DFT results

Within MACE-MPA-0 (machine-learned potential), Sc₂ZnO₄ spinel is found to have a shear modulus (VRH average) of 70.01 GPa, a Young's modulus (Voigt–Reuss–Hill average) of 183.0 GPa, a C11 of 224.4 GPa, a C12 of 124.6 GPa, a C44 of 87.82 GPa and a Hill-averaged Poisson ratio of 0.307.
monoclinic NiCdGe₂O₄ (No. 8) (on the lattice of CdSnGe2O4) was studied in rev-vdW-DF2, where its magnetization M equals 0.23 μB/atom.
ZnPbPSb (Pmm2) was studied in GGA-PBE, where its average volume per atom equals 29.3 Å³/atom.
In (I4/mmm) was studied in GGA-PBEsol, where its D_calc equals 7.385 g/cc, its nearest-neighbor distance averaged over all atoms equals 3.231 Å, its lattice parameter a equals 3.840 Å, its cell length c equals 3.501 Å and its avg. NN distance at the In site (10 neighbors) equals 3.285 Å. In experiments on it, the density is 7.29 g/cm³ (face-centred tetragonal, 293 K, X-ray diffraction) and a = 3.252, c = 4.946 Å (tetragonal, 299 K).
Within PET-OMat-S (machine-learned potential), tetragonal tantalum digermanide (No. 139) (+3% uniaxial strain along [100]) is found to have a lowest optical phonon frequency at Γ (imaginary shown as negative) of 144.5 cm-1.
Within PBE+D3(BJ), trigonal ordered GaTe₀.₂₅Se₀.₅S₀.₂₅ (No. 156) (-4.5% biaxial strain in the (0001) plane, other dimensions held) is found to have a strain energy per atom of 41.51 meV/atom and a mean in-plane normal stress in the tension-positive convention of -6.369 GPa.
cubic PbTiO3 (Pm-3m) was studied in LDA, where its average volume per atom equals 11.8 Å³/atom. In the lab, PbTiO3 (P4mm) shows a volume of 12.62 Å³/atom (298 K, diffraction).
Within WC, HfZrO4 (C2/m) is found to have a computed E_gap of 3.38 eV.
trigonal HfTeSe (No. 156) (on the lattice of PdTeSe) was studied in PBE+D3(BJ), where its nearest-neighbor distance averaged over all atoms equals 2.628 Å and its avg. NN distance at the Hf site (6 neighbors) equals 2.662 Å.
trigonal GaIn₅P₆ (No. 157) was studied in GGA-PBEsol, where its electron band mass equals 0.06 m₀.
Within LDA, zincblende gallium antimonide (remark: doubtful: the gap is so narrow that the bands may be crossed or inverted) is found to have a computed E_gap of 0.13 eV. Experiment gives it a band gap of 0.81 eV (zinc blende, 0 K, low-temperature photoluminescence).
Within rev-vdW-DF2, WMoTe4 (P-6m2) is found to have an average volume per atom of 25.7 Å³/atom.
β-tin(II) fluoride was studied in HSE06@PBE, where its computed smallest direct gap equals 4.811 eV.
rhombohedral SbFeO₃ (No. 160) was studied in MACE-MPA-0 (machine-learned potential) (remark: not the ground state), where its lowest optical phonon frequency at Γ (imaginary shown as negative) equals 171.3 cm-1.
hexagonal Al₂CuNi (No. 187) was studied in rSCAN, where its average volume per atom equals 12.7 Å³/atom.
Within GGA-PBE, B1 rubidium fluoride is found to have a Hill-averaged Poisson ratio of 0.276, a longitudinal sound speed in the polycrystalline material of 3.420 km s⁻¹, a S-wave velocity of the polycrystalline material of 1.904 km s⁻¹ and a θD from the mean sound velocity of 219.8 K. In experiments on it, the Poisson's ratio is 0.299 (NaCl structure, polycrystal, 298 K, Voigt-Reuss-Hill average of single-crystal constants, from single-crystal elastic constants), the longitudinal speed of sound is 3.416 km/s (rock salt, 295 K, Hill average of single-crystal constants, ultrasonic pulse), the transverse speed of sound is 1.828 km/s (rock salt, 295 K, Hill average of single-crystal constants, ultrasonic pulse) and the Debye temperature is 212 K (NaCl structure, 298 K, from elastic constants).
rhombohedral In₂Sc₂YN₅ (No. 166) was studied in GGA-PBEsol, where its lowest optical phonon frequency at Γ (imaginary shown as negative) equals 80.63 cm-1, its mean clamped-ion dielectric constant equals 9.226 and its direction-averaged n(0) equals 3.037.
tetragonal NiCo₅Nb₂Ti₂ (No. 123) was studied in LDA, where its DOS near EF (about ±0.2 eV) equals 1.369 states/eV per atom, its spin polarisation near the Fermi level equals -3.16 % and its largest local magnetic moment (spin contribution) equals 0.684 μ_B.
Within GGA-PBE, PbRuO3 (Pm-3m) is found to have a magnetization M of 0.37 μB/atom.
Within PET-OMAD-S (machine-learned potential), CdHgSe2 (P3m1) (remark: without LO-TO splitting) is found to have a maximum zone-center phonon frequency (no LO-TO splitting) of 180 cm-1.
rhombohedral AgKO (No. 160) was studied in HSE06, where its computed E_gap equals 0.00 eV.
Within r²SCAN, monoclinic ordered Mg₀.₂Zn₀.₈O (No. 12) is found to have a lattice parameter a of 9.978 Å, a b-axis length of 3.012 Å, a cell length c of 7.369 Å, a D_calc of 6.304 g/cc, a nearest-neighbor distance averaged over all atoms of 2.116 Å and a β (conventional cell) of 119.5 deg.
zincblende indium(III) antimonide (No. 216) was studied in PW91, where its E_form equals -0.14 eV/atom. Experimentally, it has a formation enthalpy of -30.5 kJ/mol.
TiWRuPt (P4mm) was studied in GGA-PBE, where its lowest optical phonon frequency at Γ (imaginary shown as negative) equals 97.16 cm-1.
Within PET-OMat-S (machine-learned potential), trigonal WSiC₂ (No. 156) is found to have an incompressibility of 219 GPa.
orthorhombic ordered PdIn₀.₅Al₁.₅ (No. 42) (+2% biaxial strain in the (100) plane, other dimensions held) was studied in GGA-PBE, where its DOS near EF (about ±0.2 eV) equals 0.411 states/eV per atom.
tetragonal cobalt disilicide (No. 139) was studied in WC (remark: doubtful: it includes the strain energy of another functional's geometry), where its E_form equals -0.18 eV/atom. Experimentally, CoSi2 (Fm-3m) has a formation enthalpy of -24.6 kcal/mol (298 K).
hexagonal boron nitride (-0.8% uniaxial strain along [1-100]) was studied in rev-vdW-DF2, where its electron band mass equals 0.52 m₀.
Within r²SCAN, monoclinic Ti₃SrBa₂O₉ (No. 6) (+1.2% biaxial strain in the (001) plane) is found to have an average volume per atom of 12.7 Å³/atom.
orthorhombic ordered In₀.₅Ga₀.₅P₀.₇₅Sb₀.₂₅ (No. 38) was studied in PET-OMAD-S (machine-learned potential) (remark: without LO-TO splitting), where its maximum zone-center phonon frequency (no LO-TO splitting) equals 323 cm-1.
trigonal ordered CdS₀.₅Te₀.₅ (No. 156) was studied in LDA (remark: without LO-TO splitting), where its maximum zone-center phonon frequency (no LO-TO splitting) equals 270 cm-1.
Within RPBE, tetragonal MoGeSi (No. 107) (+2.4% biaxial strain in the (001) plane) is found to have a strain energy per atom of 19.24 meV/atom and a mean in-plane normal stress in the tension-positive convention of 8.436 GPa.